Computed values

1. Ni3Sb2Te2 [Cm]: DFT-r2SCAN net spin moment 0.00 μ_B/atom
2. BeFO3P [P31c]: DFT-HSE06 volume per atom 17.0 Å3/atom
3. BaCeMo2O6 [P21]: r2SCAN+U crystallographic density D_x 6.95 g/cm3, formation energy ΔE_cp relative to the most competing phases 34 meV/atom
4. As2SeS [Pc]: HSE06 with spin-orbit coupling E_g,dir − E_g (HSE06+SOC) 0.05 eV, E_g(HSE06) − E_g(HSE06+SOC) 0.06 eV
5. CdF5Tl3 [P4/nmm]: r2SCAN+rVV10 crystallographic density D_x 8.07 g/cm3, formation energy ΔE_cp relative to the most competing phases 25 meV/atom, cohesive energy 3.50 eV/atom
6. BaGeTeO6 [P312]: DFT-HSE06 computed direct band gap 5.19 eV
7. LiO4V2 [Imma]: r2SCAN+U crystallographic density D_x 4.07 g/cm3, formation energy ΔE_cp relative to the most competing phases 20 meV/atom
8. litharge (OPb): HSE06+D3 net spin moment 0.00 μ_B/atom
9. SnSr2Te3 [I4/mmm]: r2SCAN+rVV10 volume per atom 35.5 Å3/atom
10. H6Rb2Si [Fm-3m]: G0W0 with the Bethe-Salpeter equation (from r2SCAN) (remark: estimated for the indirect exciton, with the direct one at 4.51 eV) computed G0W0+BSE optical gap 4.09 eV
11. FeH3O3 [P63]: r2SCAN+rVV10 heat of formation -1.28 eV/atom [experiment: FeH3O3 (amorphous): formation enthalpy = -196.7 kcal/mol (298 K)]
12. ordered Zr0.5Ti0.5S3 [Pm]: vdW-DF-cx computed minimum vertical gap of the isolated monolayer minus its band gap 0.00 eV, depth of the highest occupied state below the vacuum level in an isolated layer 5.77 eV, ΔE_vac across an isolated layer 0.19 eV, computed E_g(monolayer) − E_g(bulk) 0.05 eV, areal magnetization of an isolated monolayer 0 μB per nm²
13. Ba3O9Tm4 [R3], gap: HSE06, wavelength: 589, thickness: 500: an independent-particle absorption spectrum (PBE, shifted to HSE06's gap) V_d 39.3
14. 4H-MnO3Sr: derived from a Pourbaix diagram (r2SCAN+rVV10, with tabulated energies of ions and oxides) max. ΔG_pbx per Mn atom (pH 14, 0.6 to 1.5 V) 0.62 eV
15. Co3Fe2Y [P6/mmm], transition: Curie: PBE linear response Curie-Weiss temperature from linear response 1777 K, magnon bandwidth from linear-response theory 850 meV, D_sw (linear response) 584 meV Å²
16. AsLi2Pt [F-43m]: DFT-r2SCAN heat of formation -0.70 eV/atom
17. AuLa2O4Rb3 [R-3m]: DFT-r2SCAN shear modulus 29 GPa, Young's modulus of elasticity 73 GPa
18. CoCrFeO4 [Imma]: r2SCAN+U formation energy ΔE_cp relative to the most competing phases 15 meV/atom
19. AsHHf [P63/mmc]: DFT-PBE net spin moment 0.00 μ_B/atom
20. ErMg2 [P63/mmc]: DFT-PBE (remark: 4f moments left out) net spin moment 0.00 μ_B/atom
21. Nb6SbTe [Pm-3]: DFT-r2SCAN heat of formation -0.31 eV/atom
22. Sc2FeAlSi [C2/m]: DFT-r2SCAN largest local moment 2.43 μ_B, energy gain of the FM state over the most stable alternative spin configuration -9 meV per magnetic atom
23. Br2FeRbSe [Pbcm]: r2SCAN+rVV10 crystallographic density D_x 3.95 g/cm3, formation energy ΔE_cp relative to the most competing phases 52 meV/atom, cohesive energy 3.36 eV/atom
24. Ge4ICl [P3m1]: r2SCAN+D4 heat of formation -0.27 eV/atom